{"compound": "MgCu2HfO4", "space_group": "P-6m2, #187", "method": "PBE", "E_form [eV atom⁻¹]": -1.73}
{"compound": "TaNbN2", "space_group": "Imm2", "method": "PBEsol", "computed energy gap [eV]": 0.39}
{"compound": "lutetium niobate", "space_group": "P-4m2, #115", "method": "revPBE", "remark": "doubtful", "CBM effective mass [mₑ]": 0.61}
{"compound": "MgIn", "space_group": "P4/mmm, #123", "system": "-1% (110) biaxial strain", "method": "PW91", "computed energy gap [eV]": 0.00}
{"compound": "HfSn2SiO8", "space_group": "Cmm2, #35", "method": "PBEsol", "B0 [GPa]": 221}
{"compound": "ordered Hf0.6Zr0.4N", "space_group": "C2/m, #12", "method": "PBE", "shortest Hf–X distance (X in the first shell) [Å]": 2.244, "largest Hf–ligand distance in the first coordination shell [Å]": 2.281}
{"compound": "Nb4Mn5Fe3", "space_group": "Amm2, #38", "method": "PBE", "net spin moment [μB per atom]": 0.00}
{"compound": "AgGaOTe", "space_group": "R3m, #160", "system": "external pressure of 4 GPa", "method": "LDA", "near-Fermi-level density of states (DOS, window half-width ≈ 0.2 eV) [states/eV per atom]": 0.330}
{"compound": "BiAlO3", "space_group": "R3m, #160", "method": "PBE", "volume per atom [Å^3/atom]": 11.5}
{"compound": "HgP4", "space_group": "P41212, #92", "method": "r2SCAN", "volume per atom [Å^3/atom]": 21.0}
{"compound": "InAg7O4", "space_group": "P2/m, #10", "method": "MACE-MPA-0 (machine-learned potential)", "B0 [GPa]": 40}
{"compound": "Na2PF", "space_group": "P3, #143", "system": "under uniaxial strain of -1.5% in the [0001] direction", "method": "PBEsol", "volume per atom [Å^3/atom]": 18.6}
{"compound": "ThCr2Si2-type BaCo2As2", "system": "spin-polarized, FM", "method": "PBE", "a-axis length [Å]": 3.972, "c lattice constant [Å]": 12.58, "D_calc [g/cc]": 6.775, "mean distance to the closest neighbouring atom [Å]": 2.545, "expt.": "BaCo2As2 (ThCr2Si2-type body-centred tetragonal, I4/mmm): a = 3.957, c = 12.67 Å (diffraction)"}
{"compound": "MgAlCH", "space_group": "P4/mmm", "method": "PBEsol", "a-axis length [Å]": 3.022, "c lattice constant [Å]": 4.325, "D_calc [g/cc]": 2.704, "mean distance to the closest neighbouring atom [Å]": 2.137, "shortest Al–X distance (X in the first shell) [Å]": 2.137, "largest Al–ligand distance in the first coordination shell [Å]": 2.162}
{"compound": "beta-MgPd3", "method": "WC", "computed energy gap [eV]": 0.00}
{"compound": "ordered CdS0.5Se0.5", "space_group": "C2/m, #12", "system": "-1.5% (100) biaxial strain", "method": "PET-OMat-S (machine-learned potential)", "total energy per atom referenced to zero strain [meV atom⁻¹]": 3.265, "average in-plane stress (tensile positive) [GPa]": -1.654}
{"compound": "Si2SeCTe5", "space_group": "P3m1, #156", "system": "external pressure of 2 GPa", "method": "rev-vdW-DF2", "remark": "doubtful", "near-Fermi-level density of states (DOS, window half-width ≈ 0.2 eV) [states/eV per atom]": 0.164}
{"compound": "CoAl3", "space_group": "Pm-3m, #221", "system": "under uniaxial strain of -1.5% in the [111] direction", "method": "PBE", "frequency of the lowest Γ-point optical mode (negative values denote imaginary frequencies) [cm-1]": 142.7}
{"compound": "CaCd2As2", "space_group": "P-3m1", "method": "PBEsol", "volume per atom [Å^3/atom]": 23.6, "expt.": "volume 23.99 Å³/atom (diffraction)"}
{"compound": "CdZnSSe", "space_group": "R3m, #160", "system": "+1% (0001) biaxial strain", "method": "PBEsol", "a-axis length [Å]": 4.056, "c lattice constant [Å]": 19.98, "D_calc [g/cc]": 5.055, "mean distance to the closest neighbouring atom [Å]": 2.448, "shortest Zn–X distance (X in the first shell) [Å]": 2.426, "largest Zn–ligand distance in the first coordination shell [Å]": 2.432}
{"compound": "Pd4SiGe3", "space_group": "I4mm", "method": "PBE", "near-Fermi-level density of states (DOS, window half-width ≈ 0.2 eV) [states/eV per atom]": 0.259}
{"compound": "ScAsSe2Te", "system": "sheet", "method": "PBE", "mean distance to the closest neighbouring atom [Å]": 2.706, "distance between the outermost atomic planes [Å]": 6.589, "a-axis length [Å]": 3.956, "average distance from the Sc site to its 3 nearest neighbors [Å]": 2.619}
{"compound": "silicon dioxide", "space_group": "C2, #5", "system": "-1.5% (001) biaxial strain", "method": "PBE", "computed Eg^dir [eV]": 5.721, "expt.": "unstrained SiO2 (P42/mnm): optical gap 8.75 eV (single crystal, 290 K, optical absorption threshold)"}
{"compound": "YLuO3", "space_group": "R-3c", "method": "PBEsol", "CBM effective mass [mₑ]": 0.46}
{"compound": "SbNbS4", "space_group": "Cm, #8", "method": "PBEsol", "remark": "doubtful: it includes the strain energy of another functional's geometry", "E_form [eV atom⁻¹]": -0.54}
{"compound": "ordered AlSe0.875S0.125", "space_group": "Cm, #8", "method": "PBE+D3(BJ)", "harmonic average of the effective mass of holes over crystal directions [mₑ]": 0.440}
{"compound": "9R-zinc(II) sulfide", "space_group": "R3m, #160", "method": "PBEsol", "isotropic shear modulus μ (Hill approximation) [GPa]": 34.25, "isotropic Young's modulus in the Voigt–Reuss–Hill (VRH) scheme [GPa]": 89.73, "second-order elastic constant C11 [GPa]": 127.4, "second-order elastic constant C12 [GPa]": 59.79, "second-order elastic constant C13 [GPa]": 46.49, "expt.": "ZnS (phase not stated): shear modulus 33 GPa (ceramic, 293 K, polycrystal average computed from measured single-crystal data); ZnS (zinc blende, F-43m): Young's modulus 74.5 GPa"}
{"compound": "AlB7N8", "space_group": "Pmm2, #25", "system": "external pressure of 3 GPa", "method": "SevenNet-l3i5+D3(BJ) (machine-learned potential)", "volume per atom [Å^3/atom]": 8.8}
{"compound": "PbTi2HfO6", "space_group": "R32, #155", "method": "PBE", "D_calc [g/cc]": 7.929, "mean distance to the closest neighbouring atom [Å]": 2.035, "a-axis length [Å]": 5.630, "c lattice constant [Å]": 13.21, "average distance from the Pb site to its 3 nearest neighbors [Å]": 2.440}
{"compound": "Zr3GeO8", "space_group": "I-42m", "system": "+2.4% biaxial strain in the (001) plane", "method": "PBEsol", "volume per atom [Å^3/atom]": 11.2, "expt.": "unstrained Zr3GeO8 (I-42m): volume 10.91 Å³/atom (diffraction)"}
{"compound": "CaY", "space_group": "Pm-3m", "system": "-2% uniaxial strain along [110]", "method": "PBE", "near-Fermi-level density of states (DOS, window half-width ≈ 0.2 eV) [states/eV per atom]": 1.698, "average Fermi velocity [10⁵ m/s]": 2.273, "total energy per atom referenced to zero strain [meV atom⁻¹]": 1.019, "uniaxial stress (+ tensile, − compressive) [GPa]": -0.500}
{"compound": "K2SnCl6", "space_group": "Fm-3m", "system": "at 1 GPa", "method": "GLLB-SC", "remark": "doubtful", "harmonic average of the effective mass of holes over crystal directions [mₑ]": 1.426}